Compound, Space group, Case, measured, Functional, Result
Sr2Ga2Al, C2/m, -, -, PBEsol, a-axis lattice constant 11.38 Å; unit cell dimension b 4.592 Å; lattice constant c 11.35 Å; crystal density 4.377 g/cm3; average nearest-neighbor distance ⟨dNN⟩ 2.913 Å; β angle of the conventional unit cell 119.1 deg
AlGa5As3Sb3, #8, "Te substitutional on As (TeAs) (site 3 of 3), sublattice concentration 1/9", -, r2SCAN, a-axis lattice constant 13.95 Å; unit cell dimension b 4.228 Å; lattice constant c 11.88 Å; average distance from the dopant site to its 4 nearest neighbors 2.723 Å; relative change in volume per atom 2.388 %
tungsten dinitride, #227, "vanadium substitutional on W, x_V = 25%", -, r2SCAN, a-axis lattice constant 8.433 Å; average distance from the dopant site to its 4 nearest neighbors 1.783 Å; relative change in volume per atom -2.487 %
MnSc11Mg6Si12, #38, -, -, r2SCAN, a-axis lattice constant 11.72 Å; unit cell dimension b 9.739 Å; lattice constant c 9.693 Å
AlTi3C, #221, "Sc substitutional on Ti (ScTi), sublattice concentration 1/24", -, r2SCAN, a-axis lattice constant 4.180 Å; average distance from the dopant site to its 2 nearest neighbors 2.147 Å; relative change in volume per atom 0.911 %
Bi8Ni3La4, #115, -, -, r2SCAN, a-axis lattice constant 4.584 Å; lattice constant c 19.95 Å
NbWS3Te, Pmm2, -, -, r2SCAN+rVV10, a-axis lattice constant 3.353 Å; unit cell dimension b 12.88 Å; lattice constant c 5.794 Å
scandium(III) telluride, #15, -, Sc2Te3 (phase not stated): density = 5.29 g/cm³, HSE06, a-axis lattice constant 7.240 Å; unit cell dimension b 12.40 Å; lattice constant c 7.112 Å; crystal density 5.217 g/cm3; average nearest-neighbor distance ⟨dNN⟩ 2.891 Å; β angle of the conventional unit cell 109.5 deg
Fe3Al, Fm-3m, "Ag substituting for Al, 1 in 8", -, PBEsol, a-axis lattice constant 5.688 Å; average distance from the dopant site to its 8 nearest neighbors 2.520 Å; relative change in volume per atom 1.583 %
U2Cu4As5, I4/mmm, -, -, PBEsol, a-axis lattice constant 3.938 Å; lattice constant c 23.82 Å; crystal density 9.933 g/cm3; average nearest-neighbor distance ⟨dNN⟩ 2.584 Å; closest atom–atom distance 2.405 Å
AlHg2CuTe4, #31, -, -, r2SCAN, a-axis lattice constant 8.826 Å; unit cell dimension b 7.712 Å; lattice constant c 7.328 Å
Ge4Bi3InTe10, #6, -, -, r2SCAN+rVV10, a-axis lattice constant 7.368 Å; unit cell dimension b 4.233 Å; lattice constant c 17.79 Å
Zr2AgS4, I41/amd, "Sc substituting for Zr, 1 in 8", -, r2SCAN, a-axis lattice constant 7.581 Å; lattice constant c 10.73 Å; average distance from the dopant site to its 6 nearest neighbors 2.592 Å; relative change in volume per atom 0.108 %
Ir3Sc3Ge2Si, #157, "Cu substitutional on Ir (CuIr), sublattice concentration 1/9", -, r2SCAN, a-axis lattice constant 6.658 Å; lattice constant c 3.763 Å; average distance from the dopant site to its 12 nearest neighbors 2.824 Å; relative change in volume per atom -0.029 %
SnV, #139, -, -, r2SCAN, a-axis lattice constant 3.196 Å; lattice constant c 14.92 Å; crystal density 7.396 g/cm3; average nearest-neighbor distance ⟨dNN⟩ 2.688 Å; closest atom–atom distance 2.538 Å
Ba3SiO, #62, -, "a = 7.581, b = 10.706, c = 7.543 Å (orthorhombic inverse perovskite, ceramic, 300 K, powder XRD, on the paper's own axes)", r2SCAN, a-axis lattice constant 7.635 Å; unit cell dimension b 10.75 Å; lattice constant c 7.537 Å